Calculated properties

As2Sb2SeTe4S, sheet
functional: HSE06@PBE
remark: doubtful
ionization potential: 5.51 eV

In<sub>3</sub>P<sub>2</sub>As (No. 156)
functional: revTPSS
computed smallest direct gap: 0.351 eV

3R graphite (C), freestanding sheet, 4 layers
functional: LDA
remark: doubtful
work function: 4.52 eV
lab value: C (graphene, P63/mmc): work function = 4.39 eV (monolayer, threshold X-PEEM)

α-GeTe (R3m)
functional: r²SCAN
remark: doubtful: it includes the strain energy of another functional's geometry
formation energy: -0.02 eV per atom
lab value: formation enthalpy = -7.8 kcal/mol (298 K)

TiAl (No. 187)
functional: GGA-PBE
volume: 16.7 Å³ per atom

ordered CdS<sub>0.5</sub>Se<sub>0.5</sub> (No. 156), neutral native sulfur interstitial, 36-atom cell, from the pure elements
functional: r²SCAN
formation energy: 1.24 eV

stumpflite (PtSb), (10-10) face, 7.3 Å film
functional: GGA-PBE
surface energy: 0.58 J/m²

Al3AsSb2 (P3m1), neutral Al interstitial, 36-atom cell, from the pure elements
functional: LAK
remark: doubtful: it includes the strain energy of another functional's geometry
formation energy: 3.39 eV

Ga2PSb (Pmn21), (100) surface, 4.1 Å film
functional: PBE+D3(BJ)
remark: doubtful: it includes the strain energy of another functional's geometry
surface energy: 0.58 J/m²

ordered Ga<sub>0.8</sub>Al<sub>0.2</sub>As (No. 8), neutral arsenic vacancy defect (site 5 of 5), 30-atom cell, from the pure elements
functional: MACE-MPA-0 (machine-learned potential)
formation energy: 2.81 eV

K<sub>3</sub>SbS<sub>4</sub>(001) surface (No. 217), 19.2 Å film
functional: GGA-PBEsol
surface energy: 0.25 J/m²

Ni<sub>2</sub>AuInBi(11-20) surface (No. 156), 8.7 Å film
functional: LDA
density of states within about 0.2 eV of the Fermi level: 0.539 states/eV per atom